PBEsol run on ordered CaAuAgSi1.5Ge0.5 in C2 finished: ΔH_f = -0.45 eV atom⁻¹
HSE06 run on Mo4AlSiN2 in P-6m2, in the Ti4AlSiN2 lattice finished: calculated band-gap energy = 0.00 eV
r2SCAN run on rubidium hexafluoridobromate(V) in R-3m (remark: without LO-TO splitting) finished: highest optical phonon frequency at Γ = 563 cm^-1 [observed: RbBrF6 (R-3): highest zone-centre phonon 564 cm⁻¹ (powder, Raman spectroscopy at room temperature)]
LAK run on Cu2CdGeTeSSe2 in Cm finished: calculated band-gap energy = 0.51 eV
PBEsol run on In2CuO4 in P4/ncc (remark: not the ground state; without LO-TO splitting) finished: highest optical phonon frequency at Γ = 577 cm^-1
r2SCAN0 run on Ga4PAs3 in Pmm2 finished: calculated band-gap energy = 2.55 eV [observed: Ga4PAs3 (alloy, F-43m): band gap 1.72 eV (film, photoluminescence)]
r2SCAN run on NbW in Fd-3m finished: density of states N(E) averaged over approximately E_F ± 0.2 eV = 0.650 states/eV per atom, average electron speed at the Fermi level = 7.293 10⁵ m/s
rVV10 run on ordered SiS0.5Te1.5 in Cm (remark: doubtful: the gap is so narrow that the bands may be inverted) finished: conduction-band effective mass = 0.46 m₀
r2SCAN run on ilmenite sodium metaniobate finished: mass density = 4.251 g/cm³, average nearest-neighbor distance = 1.983 angstrom, lattice parameter a = 5.342 angstrom, cell parameter along the c axis = 15.54 angstrom, average of the 6 shortest interatomic distances from the Na site = 2.401 angstrom [observed: a = 5.335, c = 15.611 Å (diffraction); NaNbO3 (orthorhombic, Pbcm): density 4.55 g/cm³]
r2SCAN run on SnGe3Si6 in I-4m2 (remark: without LO-TO splitting) finished: highest optical phonon frequency at Γ = 471 cm^-1
r2SCAN run on ordered Cd0.2Hg0.8Te in Imm2 (remark: without LO-TO splitting) finished: highest optical phonon frequency at Γ = 144 cm^-1 [observed: Cd0.2Hg0.8Te (alloy, F-43m): highest zone-centre phonon 152 cm⁻¹ (film, 300 K, far-infrared reflectivity)]
PBEsol run on LaRhNiZn in R3m finished: θ_D from the mean sound velocity = 247.7 K
r2SCAN+D3(BJ) run on Sn5SiP6 in Cm finished: ΔH_f = 0.01 eV atom⁻¹
r2SCAN run on Ba2Sc2O5 in C2/m, in the Ba2In2O5 lattice finished: static dielectric constant ε_0 = 17.9
r2SCAN+rVV10+SOC run on TaNb3V2C3 in P3m1 finished: calculated band-gap energy = 0.00 eV
PBEsol run on Mn3PtN antiperovskite, in the Mn3CuN lattice finished: total magnetic moment per atom = 0.00 μB per atom
PBEsol run on ordered Mg0.5Cd0.5O in I-42d finished: orientationally averaged effective hole mass (harmonic average) = 0.820 m₀, shear modulus (VRH average) = 30.34 GPa, E_Hill = 83.56 GPa, elastic stiffness constant C11 = 135.3 GPa, elastic stiffness constant C12 = 105.1 GPa
LDA run on YPb2BiO6 in C2/m finished: conduction-band effective mass = 0.51 m₀
r2SCAN run on LuOsSi3 in I4mm, in the LaOsSi3 lattice finished: average nearest-neighbor distance = 2.508 angstrom, average of the 17 shortest interatomic distances from the Lu site = 3.290 angstrom
r2SCAN run on ScIrGa2 in Cmcm, -1.5% uniaxial strain parallel to [010] finished: lattice parameter a = 4.201 angstrom, cell length b = 9.493 angstrom, cell parameter along the c axis = 6.675 angstrom, mass density = 9.396 g/cm³, average nearest-neighbor distance = 2.581 angstrom, shortest Ga–neighbor distance in the first coordination shell = 2.534 angstrom
vdW-DF2 run on Sn3Si5GeC3 in Cm, (001) biaxial strain, ε = -3% finished: strain-induced change in total energy = 24.05 meV/atom, mean biaxial stress (tension positive) = -6.789 GPa
MACE-MPA-0 (machine-learned potential) run on TiCo3B in Pm-3m finished: longitudinal wave velocity of the polycrystalline aggregate = 6.705 km/s, transverse acoustic velocity v_T in polycrystalline form = 3.660 km/s, θ_D from the mean sound velocity = 548.9 K
LDA run on MnIn2 in P4/mmm finished: density of states N(E) averaged over approximately E_F ± 0.2 eV = 0.878 states/eV per atom, average electron speed at the Fermi level = 3.437 10⁵ m/s, spin polarisation in the vicinity of the Fermi level = -27.81 %, largest local spin magnetic moment μ_spin = 2.792 Bohr magnetons
r2SCAN run on zinc-blende magnesium telluride, -2.4% uniaxial strain parallel to [001] finished: mass density = 3.760 g/cm³, average nearest-neighbor distance = 2.794 angstrom, shortest Mg–neighbor distance in the first coordination shell = 2.794 angstrom, longest Mg bond length in the first coordination shell = 2.794 angstrom, mean transverse strain ε_trans = 0.954 % [observed: unstrained MgTe (wurtzite, P63mc): density 3.85 g/cm³]